Relaxed structures from a DFT study of Sb on Si's site in ZrSiO4 (I41/amd)

They can include metastable forms and reference structures, such as a clean host or a free molecule. Learned potentials proposed many of the starting structures, and made any amorphous part.

A periodic cell (O168SbSi41Zr42, charge -5), relaxed in r2SCAN:
252
Lattice="-13.2452 0 5.988 -6.6226 -13.2452 0 3.3113 3.3113 14.9701" pbc="T T T"
O -4.509 -8.276 0.319
Si -3.312 -4.965 0.743
O -6.67 -12.846 1.044
O -6.598 -10.352 1.085
O -9.949 -12.82 1.792
O -3.31 -6.181 1.815
O -3.315 -3.74 1.808
Si -6.624 -4.973 2.237
Zr -3.3 -1.634 2.233
Sb -5.739 -11.618 2.56
O -1.228 -1.674 2.646
O -7.84 -8.292 2.684
O -5.398 -8.274 2.672
O -5.405 -1.662 2.654
O -12.033 -11.578 3.318
O -7.846 -4.958 3.306
O -5.401 -4.961 3.304
O -7.938 -11.508 3.381
Zr -9.932 -4.963 3.727
Zr -3.311 -4.969 3.729
Si -6.62 -1.667 3.731
Zr -9.807 -11.585 3.776
Si -6.615 -8.292 3.757
O -9.955 -2.879 4.142
O -9.947 -9.456 4.178
O -9.952 -7.031 4.157
O -3.298 -7.026 4.173
O -3.312 -2.893 4.168
O -3.325 -0.468 4.154
O -13.25 -9.48 4.807
O -13.22 -7.035 4.795
O -6.616 -7.03 4.777
O -6.601 -2.892 4.796
O -6.629 -0.448 4.802
O -6.639 -9.447 4.901
O -0.108 -0.513 4.853
Zr -13.231 -11.587 5.213
Zr -6.593 -11.609 5.167
Si -9.941 -8.241 5.245
Zr -6.616 -5 5.244
Zr -13.244 -4.948 5.242
Si -9.925 -1.662 5.219
Si -3.318 -1.668 5.235
O -17.718 -11.596 5.632
O -15.319 -11.577 5.585
O -11.195 -11.593 5.708
O -8.757 -11.63 5.698
O -11.151 -4.955 5.65
O -8.716 -4.967 5.658
O -4.524 -4.966 5.659
O -2.086 -4.963 5.669
O -11.168 -8.257 6.307
O -15.3 -8.175 6.27
O -8.741 -8.167 6.327
O -4.5 -8.234 6.328
O -8.683 -1.744 6.254
O -4.541 -1.662 6.306
O -2.119 -1.689 6.329
O -11.135 -1.632 6.293
Si -16.511 -11.582 6.744
Zr -13.241 -8.282 6.738
Si -9.936 -4.966 6.729
Si -3.31 -4.97 6.736
Zr -6.622 -1.658 6.726
Zr -13.252 -1.58 6.699
Si -9.958 -11.585 6.758
Zr -6.629 -8.382 6.781
O -5.266 -10.869 6.974
O -6.614 -6.196 7.149
O -13.254 -3.753 7.142
O -13.247 -10.366 7.165
O -13.231 -6.184 7.153
O -6.605 -3.761 7.151
O -6.621 0.43 7.165
O -0.103 0.427 7.216
O -7.366 -10.137 7.456
O -16.246 -10.272 7.675
O -9.578 0.363 7.676
O -10.028 -10.364 7.833
O -9.971 -6.174 7.81
O -3.305 -6.179 7.817
O -9.927 -3.748 7.798
O -3.325 -3.748 7.808
O -3.327 0.433 7.832
Si -6.533 -11.409 8.097
Si -13.223 -11.59 8.242
Zr -16.539 -8.303 8.236
Zr -9.91 -8.281 8.236
Zr -3.309 -8.318 8.238
Si -13.247 -4.959 8.221
Si -6.625 -4.984 8.221
Zr -9.908 -1.646 8.205
Zr -3.309 -1.644 8.235
O -7.803 -1.739 8.613
O -12.01 -8.269 8.667
O -5.422 -8.313 8.682
O -14.44 -8.226 8.655
O -12.021 -1.683 8.65
O -1.238 -1.683 8.677
O -5.386 -1.649 8.669
O -7.893 -8.019 8.756
O -14.425 -11.573 9.338
O -12.008 -11.593 9.309
O -14.468 -4.973 9.293
O -12.031 -4.964 9.298
O -7.841 -4.967 9.304
O -5.408 -4.966 9.301
O -1.182 1.593 9.344
O 1.183 1.746 9.369
Zr -16.557 -11.645 9.641
Si -13.23 -8.258 9.734
Zr -9.942 -4.971 9.718
Zr -3.316 -4.972 9.717
Si -13.256 -1.667 9.71
Si -6.622 -1.654 9.72
Si -0.003 -1.651 9.72
Zr -3.276 1.658 9.735
Si -6.644 -8.223 9.752
O -9.758 -0.56 10.033
O -16.537 -9.455 10.138
O -9.902 -9.482 10.167
O -9.989 -7.039 10.179
O -3.323 -7.049 10.167
O -9.936 -2.941 10.179
O -3.318 -2.881 10.159
O -3.315 -0.442 10.164
O -13.246 -9.47 10.814
O -6.687 -9.449 10.814
O -13.227 -7.039 10.807
O -6.555 -7.022 10.842
O -13.251 -2.909 10.764
O -6.622 -2.866 10.802
O 0.011 -0.456 10.813
O -6.658 -0.439 10.799
Zr -13.389 -11.564 11.244
Si -16.543 -8.258 11.223
Si -9.938 -8.265 11.235
Zr -6.624 -4.953 11.232
Zr -13.244 -4.942 11.228
Si -9.921 -1.67 11.193
Si -3.318 -1.659 11.228
Zr -0.032 1.667 11.156
Si -3.307 -8.263 11.253
O -11.058 1.166 11.285
O -2.093 -4.956 11.636
O -4.532 -4.935 11.642
O 2.075 1.637 11.635
O -15.428 -11.481 11.742
O -11.158 -4.966 11.657
O -8.711 -4.972 11.66
O -4.585 1.664 11.662
O -2.126 1.654 11.668
O -11.155 -8.281 12.31
O -4.538 -8.276 12.303
O -15.316 -8.234 12.294
O -8.719 -8.234 12.309
O -4.54 -1.656 12.297
O -2.097 -1.657 12.298
O -11.154 -1.644 12.255
O -8.724 -1.649 12.302
Si -16.903 -11.507 12.68
Zr -13.252 -8.262 12.729
Zr -6.609 -8.271 12.738
Si -3.311 -4.951 12.713
Si -9.938 -4.948 12.723
Zr -13.266 -1.575 12.717
Zr -6.636 -1.635 12.714
Zr 0.001 -1.638 12.711
Si -3.364 1.657 12.717
O -6.645 -10.36 13.139
O -13.246 -3.723 13.143
O -6.626 -3.727 13.15
O -6.65 0.445 13.149
O -0.024 0.432 13.138
O -13.249 -10.339 13.177
O -13.235 -6.168 13.155
O -6.628 -6.161 13.157
O -9.951 -10.366 13.796
O -16.369 -10.344 13.848
O -9.942 -6.166 13.8
O -3.321 -6.177 13.757
O -9.94 -3.723 13.787
O -3.302 -3.73 13.777
O -3.338 0.436 13.797
O -10.08 0.484 13.789
Zr -9.928 -8.268 14.221
Si -13.243 -4.938 14.213
Si -6.624 -4.945 14.226
Zr -3.315 -1.668 14.23
Zr -9.958 -1.586 14.188
Si -6.641 1.666 14.218
Si -0.018 1.659 14.197
Zr -3.311 -8.285 14.296
O -5.435 -8.258 14.62
O -12.029 -1.652 14.639
O -7.855 -1.636 14.64
O -5.415 -1.648 14.635
O -1.223 -1.648 14.643
O -12.019 -8.259 14.653
O -7.854 -8.271 14.651
O -14.457 -8.23 14.651
O -14.463 -4.951 15.287
O -12.026 -4.947 15.291
O -7.852 -4.938 15.284
O -5.408 -4.94 15.294
O -7.831 1.622 15.312
O 1.199 1.642 15.266
O -5.406 1.659 15.28
O -1.237 1.654 15.274
Si -13.241 -8.26 15.721
Si -6.621 -8.268 15.726
Zr -3.303 -5.051 15.712
Zr -9.93 -4.944 15.71
Si -6.633 -1.655 15.708
Zr -9.958 1.684 15.678
Zr -3.315 1.659 15.711
O -9.928 -9.49 16.131
O -9.929 -7.046 16.131
O -9.939 -2.861 16.131
O -3.319 -2.871 16.132
O -9.935 -0.424 16.124
O -3.315 -0.433 16.14
O -16.545 -9.484 16.172
O -13.251 -9.494 16.771
O -13.237 -7.038 16.786
O -6.656 -7.027 16.762
O -13.238 -2.875 16.78
O -6.63 -2.874 16.778
O -6.612 -0.438 16.78
Si -9.916 -8.267 17.209
Zr -13.246 -4.956 17.214
Zr -6.606 -4.984 17.224
Si -9.934 -1.64 17.198
Zr -6.638 1.659 17.199
O -8.716 -4.953 17.626
O -11.15 -4.945 17.636
O -8.715 1.638 17.617
O -4.532 1.646 17.63
O -11.163 -8.272 18.243
O -15.318 -8.253 18.285
O -11.15 -1.651 18.276
O -8.711 -1.64 18.266
Zr -13.236 -8.269 18.725
Si -9.926 -4.951 18.707
Si -9.945 1.643 18.676
O -13.225 -6.155 19.126
O -13.266 -3.728 19.12
O -6.604 2.862 19.111
O -9.933 2.873 19.716
O -9.931 0.427 19.754
Si -13.23 -4.94 20.206
O -12.031 -1.654 20.622

A periodic cell (O168SbSi41Zr42, charge -4, atomic moments summing to 0.8 μB), relaxed in r2SCAN:
252
Lattice="-13.2452 0 5.988 -6.6226 -13.2452 0 3.3113 3.3113 14.9701" pbc="T T T"
O -4.508 -8.275 0.273
Si -3.299 -4.94 0.732
O -6.794 -12.914 0.955
O -6.591 -10.366 1.047
O -9.952 -12.822 1.791
O -3.268 -6.152 1.803
O -3.317 -3.723 1.803
Si -6.621 -4.997 2.224
Zr -3.299 -1.627 2.237
Sb -5.781 -11.816 2.443
O -5.372 -8.066 2.577
O -7.769 -8.415 2.67
O -5.405 -1.667 2.658
O -1.232 -1.681 2.656
O -12.064 -11.593 3.331
O -7.831 -5.012 3.313
O -5.392 -4.977 3.285
O -8.011 -11.414 3.415
O -5.606 -10.132 3.733
Zr -9.921 -4.976 3.736
Zr -3.309 -4.946 3.723
Si -6.617 -1.696 3.742
Zr -9.874 -11.58 3.795
Si -6.494 -8.595 3.757
O -9.981 -9.462 4.218
O -9.915 -7.043 4.17
O -3.305 -6.978 4.2
O -9.943 -2.889 4.153
O -3.313 -2.882 4.17
O -3.327 -0.458 4.163
O -13.262 -9.497 4.813
O -6.464 -7.166 4.77
O -13.23 -7.051 4.795
O -6.603 -2.926 4.797
O -6.636 -0.47 4.809
O -0.095 -0.48 4.871
Zr -6.71 -11.469 5.082
O -7.226 -9.364 5.084
Zr -13.276 -11.602 5.23
Zr -6.6 -5.09 5.201
Zr -13.232 -4.973 5.24
Si -9.924 -1.667 5.228
Si -3.318 -1.661 5.24
Si -9.954 -8.239 5.272
O -17.748 -11.606 5.604
O -15.361 -11.566 5.642
O -11.222 -11.583 5.725
O -11.138 -4.961 5.658
O -8.702 -4.984 5.668
O -4.528 -4.952 5.658
O -2.081 -4.941 5.674
O -8.77 -11.662 5.756
O -11.202 -8.255 6.318
O -4.524 -8.319 6.306
O -15.313 -8.209 6.268
O -8.691 -1.717 6.276
O -4.537 -1.658 6.313
O -2.116 -1.682 6.333
O -11.138 -1.634 6.297
O -8.827 -8.086 6.434
Zr -13.262 -8.288 6.741
Zr -6.691 -8.286 6.73
Si -3.312 -4.959 6.73
Si -9.924 -4.947 6.74
Zr -6.625 -1.684 6.72
Zr -13.258 -1.626 6.664
Si -16.59 -11.581 6.774
Si -9.992 -11.591 6.776
O -6.627 -6.185 7.146
O -13.238 -3.763 7.145
O -13.271 -10.374 7.179
O -13.232 -6.188 7.153
O -6.607 -3.755 7.154
O -6.626 0.414 7.163
O -0.001 0.417 7.2
O -6.577 -10.323 7.251
O -9.673 0.38 7.737
O -9.957 -10.355 7.837
O -16.371 -10.285 7.757
O -3.319 -6.181 7.8
O -9.977 -6.138 7.847
O -3.322 -3.75 7.815
O -9.925 -3.72 7.803
O -3.366 0.438 7.859
Si -13.245 -11.61 8.233
Zr -3.336 -8.288 8.232
Zr -16.573 -8.241 8.213
Si -13.242 -4.966 8.224
Si -6.624 -4.968 8.22
Zr -9.91 -1.605 8.235
Zr -3.312 -1.65 8.236
Si 0.002 1.655 8.224
Zr -9.957 -8.248 8.256
O -14.447 -8.212 8.638
O -12.03 -1.581 8.647
O -12.027 -8.277 8.682
O -7.862 -8.254 8.695
O -5.392 -8.244 8.692
O -7.822 -1.698 8.651
O -5.389 -1.666 8.666
O -1.227 -1.659 8.662
O -14.418 -11.626 9.348
O -12.014 -11.584 9.303
O -14.46 -4.962 9.3
O -12.029 -4.965 9.307
O -7.841 -4.969 9.299
O -5.407 -4.979 9.297
O 1.213 1.629 9.321
O -1.222 1.651 9.314
Zr -9.936 -11.581 9.74
Si -13.259 -8.26 9.735
Si -6.624 -8.272 9.736
Zr -3.309 -4.972 9.718
Zr -9.94 -4.939 9.726
Si -6.613 -1.665 9.727
Si 0.002 -1.657 9.716
Si -13.261 -1.628 9.719
Zr -16.528 -11.453 9.752
O -16.369 -9.378 10.145
O -3.309 -7.059 10.149
O -9.892 -0.426 10.143
O -9.937 -9.491 10.18
O -9.944 -7.04 10.175
O -9.934 -2.87 10.162
O -3.309 -2.875 10.151
O -3.306 -0.434 10.17
O -13.259 -9.48 10.81
O -6.627 -9.499 10.8
O -6.635 -7.054 10.815
O -13.248 -7.045 10.813
O -13.222 -2.885 10.764
O -6.619 -2.882 10.802
O -6.607 -0.45 10.805
O -0.004 -0.443 10.795
Zr -13.258 -11.587 11.218
Si -9.938 -8.266 11.238
Si -3.315 -8.281 11.228
Si -16.536 -8.212 11.238
Zr -6.62 -4.97 11.225
Zr -13.245 -4.942 11.223
Si -3.307 -1.66 11.228
Si -9.927 -1.627 11.214
Zr -0.003 1.656 11.209
O -17.776 -11.593 11.634
O -2.086 -4.951 11.618
O -4.528 -4.947 11.62
O 2.088 1.608 11.617
O -15.3 -11.576 11.724
O -11.152 -4.962 11.654
O -8.711 -4.958 11.652
O -4.534 1.655 11.653
O -2.096 1.655 11.659
O -11.158 -8.267 12.308
O -8.719 -8.271 12.307
O -4.554 -8.277 12.273
O -15.333 -8.213 12.335
O -8.709 -1.652 12.299
O -4.53 -1.662 12.293
O -2.084 -1.659 12.291
O -11.142 -1.647 12.296
Si -16.584 -11.592 12.713
Zr -13.252 -8.267 12.732
Zr -6.621 -8.273 12.733
Si -9.931 -4.965 12.723
Si -3.306 -4.957 12.697
Zr -6.621 -1.654 12.72
Zr 0.004 -1.654 12.705
Zr -13.252 -1.606 12.698
Si -3.318 1.649 12.727
O -6.629 -10.375 13.135
O -6.63 -6.17 13.141
O -13.233 -3.733 13.138
O -6.613 -3.742 13.144
O -6.604 0.434 13.146
O -0.021 0.435 13.124
O -13.221 -10.359 13.153
O -13.23 -6.177 13.152
O -3.322 -6.191 13.72
O -16.573 -10.378 13.807
O -9.946 -10.372 13.792
O -9.931 -6.187 13.792
O -9.93 -3.747 13.792
O -3.303 -3.733 13.752
O -9.949 0.434 13.798
O -3.319 0.429 13.795
Zr -9.936 -8.281 14.228
Si -6.616 -4.958 14.226
Si -13.231 -4.948 14.211
Zr -9.939 -1.656 14.209
Zr -3.313 -1.682 14.226
Si -0.019 1.649 14.203
Si -6.616 1.657 14.21
Zr -3.34 -8.278 14.262
O -14.473 -8.285 14.648
O -12.034 -8.276 14.646
O -5.46 -8.241 14.606
O -12.015 -1.66 14.649
O -7.843 -1.666 14.646
O -5.412 -1.651 14.628
O -1.21 -1.645 14.634
O -7.867 -8.284 14.651
O -14.458 -4.958 15.274
O -12.014 -4.957 15.287
O -7.845 -4.953 15.279
O -5.401 -4.957 15.292
O -7.84 1.649 15.271
O 1.197 1.61 15.262
O -5.401 1.651 15.29
O -1.242 1.658 15.268
Si -13.255 -8.283 15.718
Si -6.634 -8.267 15.728
Zr -3.287 -5.057 15.723
Zr -9.904 -4.972 15.725
Si -6.619 -1.674 15.714
Zr -9.942 1.647 15.696
Zr -3.31 1.645 15.722
O -16.563 -9.507 16.145
O -9.952 -9.503 16.138
O -9.951 -7.067 16.137
O -9.929 -2.882 16.135
O -3.351 -2.857 16.086
O -9.923 -0.45 16.128
O -3.318 -0.436 16.148
O -13.252 -9.512 16.774
O -13.25 -7.054 16.772
O -6.692 -7.034 16.772
O -13.24 -2.877 16.774
O -6.606 -2.889 16.788
O -6.61 -0.448 16.78
Si -9.945 -8.286 17.22
Zr -13.233 -4.971 17.199
Zr -6.533 -5.004 17.246
Si -9.924 -1.665 17.206
Zr -6.619 1.65 17.202
O -11.135 -4.965 17.63
O -8.695 -4.968 17.633
O -8.709 1.604 17.589
O -4.528 1.629 17.636
O -15.33 -8.276 18.259
O -11.184 -8.29 18.267
O -11.149 -1.661 18.269
O -8.702 -1.666 18.273
Zr -13.259 -8.281 18.728
Si -9.911 -4.972 18.706
Si -9.926 1.621 18.662
O -13.221 -6.167 19.102
O -13.237 -3.735 19.102
O -6.608 2.85 19.109
O -9.923 0.407 19.739
O -9.919 2.861 19.669
Si -13.224 -4.953 20.18
O -12.02 -1.636 20.609

A periodic cell (O64SbSi15Zr16, charge -5), relaxed in r2SCAN with forces of up to 0.41 eV/Å left:
96
Lattice="6.6226 -6.6226 5.988 6.6226 6.6226 5.988 -6.6226 -6.6226 5.988" pbc="T T T"
O -1.286 -1.699 2.649
O 1.151 -1.665 2.654
Si -0.068 -1.717 3.715
O 1.35 1.244 3.667
Zr 3.227 1.621 3.823
O 3.223 -2.939 4.147
O 3.366 -0.517 4.16
O -0.061 -2.971 4.761
O -0.093 -0.58 4.859
Zr -0.094 -5.07 5.249
Si 3.256 -1.726 5.219
O -4.524 -5.111 5.482
O 4.454 -4.848 5.604
O 2.045 -5.088 5.67
O -2.17 -4.989 5.692
O 4.539 1.568 5.703
O 2.088 1.706 5.825
O 2.039 -1.701 6.272
O 4.458 -1.716 6.304
Zr 6.55 -1.741 6.599
Si -3.475 -5.006 6.738
Si 3.295 -4.982 6.724
Zr -0.044 -1.74 6.702
Zr 6.478 5.032 6.652
Si 3.339 1.626 6.788
O 6.37 -6.246 6.885
O -0.016 -3.846 7.122
O -0.06 -6.266 7.176
O 6.652 0.398 7.152
O 6.563 2.846 7.154
O -3.377 -6.26 7.767
O 3.319 -6.216 7.767
Sb 6.841 -4.34 7.756
O -3.292 -3.78 7.801
O 3.273 -3.774 7.804
O 3.322 0.376 7.823
O 3.377 2.836 7.855
Zr -3.399 -8.319 8.224
Zr 3.267 -8.305 8.167
Si -0.036 -5.038 8.233
Si 6.585 1.625 8.213
O 7.673 -2.244 8.294
Zr 3.399 -1.708 8.26
O -1.287 -8.35 8.606
O 1.167 -8.345 8.625
O -1.213 -1.82 8.551
O 1.24 -1.793 8.606
O 5.456 -1.511 8.694
O -1.251 -5.032 9.292
O 1.187 -5.029 9.283
O 5.365 1.594 9.293
O 7.772 1.634 9.323
O 5.274 -5.199 9.54
Si -0.012 -1.789 9.637
Si -0.066 -8.327 9.664
Si 6.846 -1.637 9.691
Zr 9.877 1.535 9.742
Zr 3.29 1.604 9.723
Zr 3.386 -5.036 9.765
O 8.448 -1.002 9.94
O 3.274 -9.555 10.148
O 3.246 -7.126 10.108
O 3.277 -0.503 10.148
O 3.31 -2.922 10.156
O 9.946 -2.908 10.16
O 10.577 -0.386 10.207
O 0.061 -0.553 10.649
O -0.08 -9.544 10.723
O -0.077 -7.09 10.709
O -0.065 -2.965 10.753
O 6.671 -2.89 10.762
O 6.335 -0.483 10.86
Zr -0.064 -11.709 11.055
Zr 6.604 -5.058 11.116
Si 9.759 -1.54 11.088
Si 3.284 -8.32 11.196
Zr -0.022 -5.018 11.2
Si 3.248 -1.71 11.225
O 2.03 -5.015 11.658
O 4.472 -5.029 11.79
O 2.058 -8.263 12.225
O 4.493 -8.32 12.266
O 4.435 -1.755 12.319
O 2.011 -1.712 12.268
O 11.009 -1.74 12.275
O 8.662 -1.626 12.339
Zr 6.551 -1.726 12.66
Si 3.212 -5.023 12.764
O 6.592 -6.27 13.126
O 6.574 -3.779 13.081
O 3.167 -6.254 13.827
O 3.164 -3.8 13.82
Si 6.577 -5.004 14.126
Zr 3.186 -8.339 14.274
O 7.821 -4.992 15.163
O 5.329 -4.935 15.156

A periodic cell (O64SbSi15Zr16, charge +1), relaxed in HSE06 with forces of up to 0.14 eV/Å left:
96
Lattice="6.6226 -6.6226 5.988 6.6226 6.6226 5.988 -6.6226 -6.6226 5.988" pbc="T T T"
O -1.209 -1.614 2.66
O 1.209 -1.612 2.66
Si 0 -1.645 3.745
Zr 3.394 1.656 3.785
O 3.314 -2.866 4.164
O 3.331 -0.432 4.169
O 0.001 -2.869 4.809
O -0.002 -0.429 4.828
Zr 0.001 -4.968 5.241
Si 3.317 -1.651 5.239
O -4.54 -4.969 5.654
O -2.099 -4.967 5.67
O 2.099 -4.968 5.67
O 4.54 -4.966 5.654
O 2.115 1.656 5.732
O 4.552 1.656 5.68
O 2.102 -1.653 6.315
O 4.535 -1.638 6.311
Si -3.322 -4.968 6.735
Si 3.323 -4.968 6.735
Zr 0.001 -1.677 6.723
Zr 6.623 -1.573 6.694
Zr 6.623 4.885 6.694
Si 3.341 1.655 6.774
O 6.62 -6.27 6.956
O 6.626 -3.663 6.957
O 0 -6.18 7.141
O 0.001 -3.756 7.14
O 6.623 0.45 7.17
O 6.624 2.861 7.171
O -3.351 -6.177 7.819
O 3.354 -6.177 7.82
O -3.356 -3.759 7.82
O 3.355 -3.758 7.82
O 3.352 0.437 7.84
O 3.352 2.874 7.841
Zr -3.314 -8.275 8.235
Zr 3.315 -8.275 8.233
Si 0.001 -4.967 8.212
Sb 6.624 -4.966 8.234
Zr 3.315 -1.66 8.234
Si 6.623 1.655 8.255
O -1.218 -8.239 8.627
O 1.219 -8.239 8.627
O -1.218 -1.697 8.627
O 1.219 -1.696 8.627
O 5.414 -1.698 8.648
O 7.832 -1.698 8.647
O -1.205 -4.966 9.297
O 1.205 -4.967 9.297
O 5.412 1.655 9.328
O 7.834 1.655 9.328
O 5.32 -4.968 9.511
O 7.926 -4.974 9.512
Si 0 -8.25 9.694
Si 0 -1.685 9.694
Si 6.623 -1.668 9.732
Zr 3.332 1.655 9.745
Zr 9.914 1.655 9.746
Zr 3.229 -4.967 9.773
O 3.309 -9.489 10.152
O 3.294 -7.055 10.157
O 3.293 -2.88 10.157
O 9.952 -2.88 10.157
O 3.309 -0.446 10.152
O 9.937 -0.446 10.152
O 0 -9.475 10.736
O 0.001 -0.459 10.736
O 0 -7.038 10.788
O 0.001 -2.896 10.788
O 6.624 -2.886 10.812
O 6.622 -0.445 10.798
Zr 0 -11.59 11.094
Si 3.307 -8.274 11.228
Zr 0 -4.967 11.228
Si 3.307 -1.661 11.228
Si 9.939 -1.661 11.228
Zr 6.623 -4.968 11.361
O 2.072 -4.968 11.668
O 4.508 -4.968 11.719
O 2.088 -8.259 12.299
O 4.521 -8.277 12.304
O 2.088 -1.674 12.299
O 4.522 -1.66 12.303
O 8.724 -1.659 12.303
O 11.158 -1.674 12.299
Zr 6.624 -1.636 12.711
Si 3.283 -4.968 12.761
O 6.623 -6.192 13.167
O 6.623 -3.743 13.166
O 3.272 -6.186 13.829
O 3.271 -3.749 13.829
Zr 3.308 -8.282 14.223
Si 6.623 -4.967 14.222
O 5.399 -4.967 15.276
O 7.847 -4.967 15.277

A periodic cell (O64SbSi15Zr16, net moment 1 μB), relaxed in HSE06 with forces of up to 0.12 eV/Å left:
96
Lattice="6.6226 -6.6226 5.988 6.6226 6.6226 5.988 -6.6226 -6.6226 5.988" pbc="T T T"
O 0.404 0.292 0.82
O -1.186 -1.601 2.616
O 1.234 -1.657 2.668
Si 0.008 -1.638 3.725
Zr 3.287 1.648 3.752
O 3.334 -2.881 4.18
O 3.325 -0.444 4.152
O -0.008 -2.853 4.802
O -0.043 -0.405 4.787
Zr 0.011 -4.962 5.236
Si 3.319 -1.653 5.237
O -4.469 -4.884 5.581
O -2.067 -4.967 5.673
O 2.119 -4.983 5.672
O 4.565 -5.015 5.683
O 4.527 1.643 5.66
O 2.097 1.654 5.705
O 2.091 -1.635 6.294
O 4.529 -1.649 6.321
Zr 6.648 4.884 6.641
Si -3.311 -4.963 6.721
Si 3.335 -4.964 6.748
Zr -0.008 -1.662 6.707
Zr 6.621 -1.689 6.721
Si 3.324 1.653 6.752
O 6.626 -3.772 7.022
O 0.007 -6.176 7.146
O 0.005 -3.755 7.139
O 6.614 0.407 7.172
O 6.623 2.833 7.152
O -3.353 -6.19 7.785
O -3.339 -3.765 7.817
O 3.313 -3.738 7.804
O 3.338 0.439 7.827
O 3.344 2.879 7.815
O 3.377 -6.157 7.858
Zr -3.31 -8.286 8.227
Zr 3.327 -8.268 8.231
Sb 6.376 -5.224 8.231
Si -0.022 -4.963 8.223
Zr 3.309 -1.66 8.234
Si 6.633 1.627 8.238
O -1.211 -8.259 8.636
O 1.229 -8.25 8.647
O -1.232 -1.734 8.602
O 1.209 -1.699 8.6
O 7.83 -1.693 8.645
O 5.406 -1.702 8.676
O -1.242 -4.982 9.291
O 1.184 -4.974 9.309
O 5.42 1.658 9.315
O 7.841 1.655 9.323
O 7.827 -4.963 9.441
O 5.265 -4.57 9.649
Si 0.003 -8.272 9.71
Si -0.012 -1.717 9.663
Si 6.632 -1.661 9.741
Zr 3.346 1.666 9.727
Zr 3.235 -4.947 9.819
Zr 9.934 1.643 9.753
O 3.35 -9.47 10.123
O 3.241 -2.855 10.147
O 9.94 -0.456 10.146
O 3.314 -7.045 10.163
O 9.928 -2.885 10.162
O 3.308 -0.43 10.161
O -0.036 -0.481 10.675
O 0.006 -9.499 10.757
O -0.007 -7.069 10.803
O 0.001 -2.917 10.767
O 6.629 -0.417 10.788
O 6.709 -2.818 10.882
Zr 0.056 -11.612 11.12
Si 3.311 -8.273 11.222
Zr -0.032 -5.006 11.225
Si 3.318 -1.655 11.225
Si 9.944 -1.661 11.228
Zr 6.607 -4.916 11.33
O 2.057 -4.972 11.681
O 4.493 -5.005 11.774
O 2.088 -8.29 12.288
O 4.517 -8.277 12.302
O 2.117 -1.734 12.302
O 4.543 -1.662 12.29
O 11.172 -1.659 12.287
O 8.748 -1.622 12.326
Zr 6.638 -1.627 12.724
Si 3.257 -4.983 12.786
O 6.619 -6.196 13.156
O 6.625 -3.74 13.174
O 3.24 -6.205 13.846
O 3.274 -3.763 13.85
Zr 3.298 -8.298 14.218
Si 6.618 -4.977 14.218
O 5.4 -4.976 15.28
O 7.855 -4.973 15.263

A periodic cell (O64SbSi15Zr16, charge -1), relaxed in HSE06:
96
Lattice="6.6226 -6.6226 5.988 6.6226 6.6226 5.988 -6.6226 -6.6226 5.988" pbc="T T T"
O 1.189 -1.669 2.611
O -1.239 -1.637 2.676
Si -0.001 -1.634 3.72
Zr 3.338 1.699 3.855
O 3.266 -2.833 4.129
O 3.291 -0.415 4.179
O -0.002 -2.848 4.804
O 0.07 -0.412 4.796
Zr -0.017 -4.95 5.239
Si 3.312 -1.644 5.234
O 4.435 -4.814 5.559
O -4.556 -5.038 5.685
O -2.12 -4.964 5.675
O 2.053 -4.959 5.681
O 4.562 1.66 5.698
O 2.137 1.568 5.827
O 2.113 -1.661 6.32
O 4.536 -1.666 6.298
Zr 6.578 4.942 6.625
O 6.075 -6.328 6.729
Si 3.307 -4.954 6.719
Zr 6.629 -1.737 6.733
Zr 0.011 -1.649 6.699
Si -3.334 -4.967 6.76
Si 3.38 1.63 6.817
O 6.635 -3.795 7.045
O -0.01 -3.749 7.144
O 6.607 2.84 7.141
O -0.017 -6.168 7.157
O 6.632 0.404 7.176
O 3.342 -6.193 7.769
O 3.347 -3.764 7.824
O -3.332 -3.729 7.804
O -3.295 -6.157 7.868
O 3.41 0.412 7.878
O 3.343 2.856 7.874
Zr -3.336 -8.254 8.233
Zr 3.31 -8.285 8.231
Sb 6.993 -5.333 8.232
Si 0.019 -4.953 8.239
Zr 3.334 -1.678 8.235
Si 6.609 1.637 8.229
O 1.212 -8.256 8.64
O 1.243 -1.752 8.59
O -1.201 -1.689 8.593
O 5.419 -1.691 8.644
O -1.229 -8.258 8.657
O 7.848 -1.686 8.699
O -1.183 -4.95 9.328
O 1.252 -4.977 9.292
O 5.404 1.667 9.323
O 7.824 1.672 9.31
O 5.452 -4.982 9.421
Si -0.002 -8.273 9.719
Zr 3.394 -4.974 9.736
O 7.985 -4.42 9.741
Si 0.025 -1.724 9.651
Si 6.609 -1.651 9.749
Zr 9.896 1.685 9.72
Zr 3.305 1.644 9.768
O 3.299 -7.063 10.14
O 10.047 -2.826 10.138
O 3.316 -0.457 10.149
O 3.284 -9.498 10.174
O 3.321 -2.881 10.17
O 9.945 -0.408 10.178
O 0.084 -0.481 10.642
O -0.001 -9.5 10.764
O 0.008 -7.071 10.808
O -0.003 -2.907 10.769
O 6.613 -0.397 10.787
O 6.47 -2.78 10.908
Zr -0.082 -11.629 11.155
Si 3.302 -8.269 11.228
Zr 0.036 -5.002 11.229
Si 3.299 -1.657 11.234
Si 9.923 -1.645 11.228
Zr 6.662 -4.886 11.298
O 2.104 -4.976 11.648
O 4.533 -4.965 11.691
O 2.096 -8.265 12.315
O 4.531 -8.252 12.282
O 11.104 -1.77 12.318
O 8.686 -1.666 12.278
O 2.07 -1.635 12.289
O 4.489 -1.612 12.338
Si 3.305 -4.966 12.737
Zr 6.593 -1.618 12.734
O 6.629 -6.196 13.162
O 6.63 -3.734 13.179
O 3.29 -6.18 13.815
O 3.29 -3.738 13.798
Zr 3.316 -8.277 14.224
Si 6.632 -4.976 14.223
O 5.389 -4.973 15.265
O 7.852 -4.975 15.282
